MgSn5O6 in Cm, +1.6% uniaxial strain along [010] by PBE (remark: doubtful) → electron effective mass 0.45 m_e
orthorhombic MnNi in Amm2, under 15 GPa pressure by PBE → volume 11 A^3/atom [lab value: MnNi (P4/mmm) at ambient pressure: volume = 11.89 Å³/atom (diffraction)]
cubic Si4C3Ge in P-43m by PBE → cell length a 4.685 Å, theoretical density 3.569 g/cm3, nearest-neighbor distance averaged over all atoms 2.004 Å
tetragonal TiAu4S4 in I-42m by PW91 (remark: doubtful: it includes the strain energy of another functional's geometry) → ΔEf -0.3 eV per atom
orthorhombic NiFeB2 in Pmc21, applied [001]–[010] shear of +1.5% by PBEsol → nearest-neighbor distance averaged over all atoms 1.950 Å, minimum first-shell distance around Ni 2.063 Å, first-shell Ni bond distance (max.) 2.150 Å
hexagonal ReMoSe4 in P-6m2 by rev-vdW-DF2 → volume 20 A^3/atom
cubic WCu2O4 in Fd-3m by SevenNet-l3i5 (machine-learned potential) (remark: doubtful: the cell is unstable against strain in DFT) → single-crystal elastic constant C11 70.98 GPa, single-crystal elastic constant C12 126.2 GPa, single-crystal elastic constant C44 -38.15 GPa
monoclinic VTa4C5 in C2/m, under 3 GPa pressure by r²SCAN → calculated band gap 0.0 eV
Ni2Pd in P-3m1 by SCAN (remark: doubtful) → volume 12 A^3/atom
monoclinic Sn2Hf2S7Se in Cm, +3% axial strain along [001] at fixed cross-section by SevenNet-l3i5 (machine-learned potential) → strain-induced change in total energy 4.098 meV per atom, stress along the uniaxial loading direction (positive for tension) 1.716 GPa
monoclinic Pt3CoGeSi3 in Pm by PET-OMat-S (machine-learned potential) → VRH shear modulus G 67.24 GPa, Young's modulus (Voigt–Reuss–Hill average) 177.9 GPa, ν_VRH 0.323, aggregate compressional wave velocity VP 4.782 km/s, transverse elastic wave velocity in the polycrystal 2.446 km/s, ΘD (elastic) 332.3 K
ilmenite-type ZnGeO3 in R-3 by HSE06@PBE → calculated band gap 3.9 eV
corundum-type Ga2O3, under biaxial strain of +2% in the (0001) plane by GFN1-xTB (tight binding) → lowest zone-center optical phonon frequency (negative if imaginary) 71.00 1/cm
In2Al2AsSb3 in Pmm2 by SevenNet-l3i5 (machine-learned potential) → bulk modulus K 45 GPa
WMoSe2Te2 in P3m1 by r²SCAN+rVV10 → electron effective mass 0.46 m_e
tetragonal Ti4CN3 in P4/mmm, -1% strain applied along the [001] axis by PBE → cell length a 3.024 Å, unit-cell edge length c 8.460 Å, theoretical density 5.270 g/cm3, nearest-neighbor distance averaged over all atoms 2.106 Å, minimum first-shell distance around N 2.098 Å, first-shell N bond distance (max.) 2.138 Å
cubic RbBr in Pm-3m, under biaxial strain of -1% in the (001) plane by PET-OMat-S+D3(BJ) (machine-learned potential) → volume 34 A^3/atom [lab value: unstrained RbBr (Fm-3m): volume = 40.65 Å³/atom (diffraction)]
rhombohedral GaInO3 in R32, ε_biax = -2.25% in the (0001) plane, all other strains zero by HSE06@PBE → calculated band gap 3.3 eV [lab value: unstrained GaInO3 (β-Ga2O3 type, C2/m): band gap = 3.3 eV (approximate)]
orthorhombic GaInSe2 in I222 by RPBE → ΔEf -0.5 eV per atom
rhombohedral FeBi2ScO6 in R3 by SevenNet-l3i5 (machine-learned potential) → single-crystal elastic constant C44 43.64 GPa, ν_VRH 0.308, aggregate compressional wave velocity VP 4.657 km/s, transverse elastic wave velocity in the polycrystal 2.454 km/s, ΘD (elastic) 343.4 K
trigonal FeBr2 in P-3m1, with the lattice vectors of FeCl2 by LDA → magnetic moment 1.3 μB per atom
CuAu-ordered AlGaAs2 by PBE → volume 24 A^3/atom
2H-AlP, +1% strain applied along the [1-100] axis by BLYP → lowest zone-center optical phonon frequency (negative if imaginary) 113.2 1/cm
monoclinic CuCo4Ru in C2/m, +1.2% strain applied along the [100] axis by PBE → volume 12 A^3/atom